DFT results

- rhombohedral InGaSe2 in R3m, under uniaxial strain of +1.5% in the [1-100] direction: LDA (remark: without LO-TO splitting) maximum zone-center phonon frequency (no LO-TO splitting) 268 cm-1
- ZrTaC2 in R-3m, +1.2% shear strain between [0001] and [1-100]: r2SCAN+rVV10 DOS near E_F (about ±0.2 eV) 0.277 states/eV per atom, average electron speed at the Fermi level 7.622 10⁵ m/s
- tetragonal lutetium orthotantalate in P-4m2: PBEsol hole eff. mass (directional harmonic avg.) 1.392 m₀
- monoclinic Sc4AlInN6 in C2/m: r2SCAN atomic volume 11.1 Å³ per atom
- GeAl2 in P-3m1: PBE (remark: without LO-TO splitting) maximum zone-center phonon frequency (no LO-TO splitting) 279 cm-1
- cubic titanium nitride fluoride in F-43m, in the HfNF lattice: GW (G0W0@LDA) calculated direct gap E_g,dir 2.965 eV
- tetragonal SrCaTiO4 in I4mm, -1% isotropic strain within the (001) plane: PBE hole eff. mass (directional harmonic avg.) 1.476 m₀, strain energy 2.238 meV/atom, direction-averaged in-plane stress σ_ip (positive for tension) -2.662 GPa
- rhombohedral PbSi7C8 in R3m: PET-OMAD-S (machine-learned potential) lowest optical phonon frequency at Γ (imaginary shown as negative) 54.72 cm-1
- tetragonal perovskite strontium tin oxide, -3% isotropic strain within the (100) plane: SevenNet-l3i5 (machine-learned potential) atomic volume 13.3 Å³ per atom [observed: unstrained SrSnO3 (Pnma): volume = 13.13 Å³/atom (diffraction)]
- tetragonal FePt2Ni in P4/mmm, under uniaxial strain of -2% in the [001] direction: PBEsol average strain perpendicular to the loading direction 0.725 %
- rhombohedral AlInO3 in R32: SevenNet-0 (machine-learned potential) E_form -2.23 eV atom⁻¹
- Cd2ZnS2Se in Imm2: PBEsol hole eff. mass (directional harmonic avg.) 0.244 m₀